Lu1 O8 Sc1 Ta2 (P2), (001) plane strained biaxially by -1.5% by MACE-MPA-0+D3(BJ) (machine-learned potential) -> cell volume per atom 11.9 Å³/atom
HfO2 (Pca21), +2% uniaxial strain along [100] by DFT (PBEsol) -> min. optical phonon freq. at Γ (imag. as negative) 122.3 cm^-1, direction-averaged optical dielectric constant 5.072, n_avg (long-wavelength limit, mean over directions) 2.252; vs expt.: unstrained HfO2 (phase not stated): electronic permittivity = 4 (from refractive index squared), refractive index = 1.95 (infrared)
CuBr-IV (P4/nmm) by PET-MAD-S 1.6+D3(BJ) (machine-learned potential) -> min. optical phonon freq. at Γ (imag. as negative) 42.42 cm^-1
α-quartz SiO2 by PBE+rVV10L (remark: doubtful: it includes the strain energy of another functional's geometry) -> formation enthalpy -2.84 eV/atom; vs expt.: formation enthalpy = -910.9 kJ/mol (298 K, Kubaschewski thermochemical tables)
ordered W0.5Mo0.5RuCo2 (Amm2) by BLYP -> formation enthalpy -0.07 eV/atom
rutile SnO2 by DFT (PBE) -> min. optical phonon freq. at Γ (imag. as negative) 110.7 cm^-1
Ag1 La1 O8 W2 (C2/m) by PET-OMAD-S (machine-learned potential) -> cell volume per atom 14.0 Å³/atom
ThPt2Ge2 (P4/nmm), -1% biaxial strain in the (001) plane by r2SCAN+D3(BJ) -> cell volume per atom 18.7 Å³/atom
Al3 Ga2 In1 N6 (P3m1) by DFT (PBEsol) -> cell volume per atom 11.6 Å³/atom
Cd1 Ge1 Mn1 O4 (Imma), (001) plane strained biaxially by +2.4% by DFT (PBEsol) -> longest O–X distance (X = first-shell neighbor) 2.266 Å, ε_⊥ (normal to the (001) plane) -2.601 %
Zn2SSe (Cm), +1% biaxial strain in the (100) plane by DFT (PBEsol) -> longest Zn–X distance (X = first-shell neighbor) 2.455 Å, ε_⊥ (normal to the (100) plane) -0.642 %
Hf1 N3 Ti2 (I4/mmm), (100) plane strained biaxially by +1.2% by DFT (PBE) -> electronic density of states near the Fermi level (within about 0.2 eV) 0.385 states/eV per atom, strain energy 4.665 meV/atom, average in-plane stress (σ_xx + σ_yy)/2 (tensile > 0) 5.994 GPa
ordered RbBr0.75Cl0.25 (Im-3m) by WC -> calculated min. direct gap 4.171 eV
O5 Ta2 (Cm) by DFT (r2SCAN) -> electron effective mass m* 2.32 m_e
Cu1 Li1 S3 Zr1 (Cmcm) by PET-OMat-S (machine-learned potential) -> formation enthalpy -1.19 eV/atom
Ru2 Si2 Y1 (I4/mmm), pressure: 12 GPa by RPBE -> cell volume per atom 15.9 Å³/atom
ordered Hf0.75Zr0.25O2 (P-42m), (001) plane strained biaxially by -1.2% by HSE06@PBE -> calculated min. direct gap 6.550 eV
cubic Cs3AlF6 (Fm-3m), +1% [111] uniaxial strain by DFT (PBE) -> strain energy -0.066 meV/atom, uniaxial normal stress (compression negative) 0.075 GPa
Nb2 Pt1 Se8 Sn1 (P3m1) by hybrid DFT (HSE06) -> calculated band-gap energy 0.00 eV
Ga1 O3 Sc1 (R3c), using the GaAlO3 cell parameters by DFT (PBEsol) -> calculated min. direct gap 5.290 eV
BaSrHfTiO6 (Cm), -2% uniaxial strain along [001] by DFT (r2SCAN) -> unit-cell edge length a 9.870 Å, length of lattice vector b 5.752 Å, lattice parameter c 5.605 Å, volumetric mass density 6.939 g/cm^3, average distance from each atom to its closest neighbor 2.139 Å, shortest bond length from Ba to its first coordination sphere 2.789 Å
Ge1 S2 (P4_2/nmc), (001) plane strained biaxially by -3% by DFT-LDA -> calculated min. direct gap 1.332 eV
ordered In0.25Sc0.75N (Pmm2), (001)-plane biaxial strain: +3%, cell clamped out of plane by DFT (r2SCAN) -> average distance from each atom to its closest neighbor 2.167 Å, shortest bond length from Sc to its first coordination sphere 2.121 Å, longest Sc–X distance (X = first-shell neighbor) 2.345 Å
Li2 Nb1 O6 Sb1 (R-3), -1% [11-20] uniaxial strain by DFT (PBE) (remark: doubtful: it includes the strain energy of another functional's geometry) -> strain energy 3.018 meV/atom
Cr1 Ga1 O4 Rb1 (Imm2) by PBE+U -> maximum atom-resolved spin moment 2.000 Bohr magnetons
YScInN3 (I4mm), -3% biaxial strain in the (100) plane, other dimensions held by DFT (PBEsol) -> strain energy 33.67 meV/atom, average in-plane stress (σ_xx + σ_yy)/2 (tensile > 0) -15.06 GPa
Bi1 Br6 K2 Rb1 (Fm-3m) by DFT-LDA -> cell volume per atom 40.2 Å³/atom
B2 Mg3 S6 (Pnnm) by PBE+D3 -> hole effective mass (harmonic mean over directions) 1.215 m_e
AlB3As4 (Imm2) by PBE+rVV10L -> electronic density of states near the Fermi level (within about 0.2 eV) 0.032 states/eV per atom
O1 Sn1 (Pmn2_1) by DFT-LDA -> cell volume per atom 17.3 Å³/atom; vs expt.: O1 Sn1 (P4/nmm): volume = 18.13 Å³/atom (296 K, diffraction)
Mg2TeS (Cm) by B3LYP -> calculated band-gap energy 3.85 eV
ordered MnSe0.5Te0.5 (P-6m2) by PET-OMat-S (machine-learned potential) -> second-order elastic constant C44 21.18 GPa